Calculated properties

* IrMoO<sub>5</sub> (Amm2), +2.4% biaxial strain in the (001) plane: DFT (PBEsol) volume 13.4 Å³/atom
* BeIBr (Ima2), -3.6% biaxial strain in the (001) plane: PET-MAD-S 1.6+D3(BJ) (machine-learned potential) volume 29.3 Å³/atom
* wurtzite GaP (P63mc): MS2 volume 20.7 Å³/atom; vs expt.: GaP (F-43m): volume 20.24 Å³/atom (diffraction)
* HfWO4 (Pc): PET-OMat-S (machine-learned potential) volume 11.9 Å³/atom
* Rh<sub>2</sub>O<sub>3</sub> (R-3c), -0.8% biaxial strain in the (0001) plane: DFT (PBE) volume 10.8 Å³/atom
* Zn<sub>2</sub>SSe (P-4m2), P-4m2 order with 67% unlike pairs: MACE-MPA-0+D3(BJ) (machine-learned potential) volume 21.1 Å³/atom
* MoRu<sub>4</sub> (P-6m2), -1% biaxial strain in the (0001) plane: PET-OMat-S (machine-learned potential) volume 14.0 Å³/atom
* hexagonal Laves phase ScOs<sub>2</sub>, +1% uniaxial strain along [1-100]: DFT (PBE) volume 16.8 Å³/atom
* Si6C5Ge (Cm): DFT (PBEsol) volume 11.7 Å³/atom
* InGaSbCl (P3m1), at 2 GPa: rev-vdW-DF2 volume 24.9 Å³/atom
* BaAg<sub>2</sub>SnSe<sub>4</sub> (I222), -3% uniaxial strain along [001]: MACE-MPA-0+D3(BJ) (machine-learned potential) volume 26.7 Å³/atom; vs expt.: unstrained BaAg2SnSe4 (I222): volume 27.81 Å³/atom (298 K, diffraction)
* Ti<sub>2</sub>NbVSe<sub>8</sub> (Pmmm): DFT-LDA volume 21.6 Å³/atom
* Li<sub>5</sub>AgO<sub>2</sub>S (P4/mmm), +1.5% uniaxial strain along [100]: MACE-MPA-0 (machine-learned potential) volume 14.1 Å³/atom
* Mg<sub>2</sub>SnTe<sub>3</sub> (Immm): DFT (PBEsol) volume 27.8 Å³/atom
* β′-CdAg: PBE+D3 volume 19.4 Å³/atom; vs expt.: volume 18.46 Å³/atom (diffraction)
* AuAg<sub>3</sub>Sn<sub>4</sub> (P2/m): RPBE volume 24.7 Å³/atom
* ε-InSe (P-6m2), -1.6% biaxial strain in the (0001) plane: RPBE+D3 volume 29.7 Å³/atom
* TiNbCN (Cm): DFT (PBEsol) volume 10.2 Å³/atom
* HgTe (P6<sub>3</sub>/mmc): optB88-vdW volume 29.3 Å³/atom; vs expt.: HgTe (F-43m): volume 33.85 Å³/atom (diffraction)
* CsLaTi<sub>2</sub>S<sub>6</sub> (P-6m2), at 1.5 GPa: PW91 volume 22.0 Å³/atom
* HfSnSe4 (P-3m1): optB88-vdW volume 26.7 Å³/atom
* LaAlZrO5 (Amm2), at 6 GPa: MACE-MPA-0 (machine-learned potential) volume 15.0 Å³/atom
* BiAlO<sub>3</sub> (R3m), -0.75% uniaxial strain along [11-20]: PW91 volume 11.4 Å³/atom
* MoB<sub>4</sub> (Immm), +1% biaxial strain in the (001) plane: DFT (PBEsol) volume 8.5 Å³/atom
* Ca<sub>2</sub>SbVO<sub>6</sub> (I4/m): DFT (PBE) volume 12.1 Å³/atom
* NbAl (Cmmm): PET-OMat-S (machine-learned potential) volume 17.0 Å³/atom
* RuGe<sub>2</sub> (Fm-3m): PET-OMat-S (machine-learned potential) volume 17.5 Å³/atom
* wurtzite InN, +1.5% biaxial strain in the (10-10) plane: PBE+D3(BJ) volume 16.2 Å³/atom; vs expt.: unstrained InN (P63mc): volume 15.39 Å³/atom (diffraction)
* TiNbGe<sub>4</sub> (F222), at 20 GPa: SCAN volume 14.2 Å³/atom
* GaAlNP (P3m1), -2% biaxial strain in the (0001) plane: PET-OMAD-S+D3(BJ) (machine-learned potential) volume 14.2 Å³/atom
* GeSiO<sub>4</sub> (C2/m), at 1.5 GPa: MACE-MPA-0 (machine-learned potential) volume 8.8 Å³/atom
* CsK<sub>4</sub> (C2/m): PET-OMAD-S (machine-learned potential) volume 76.8 Å³/atom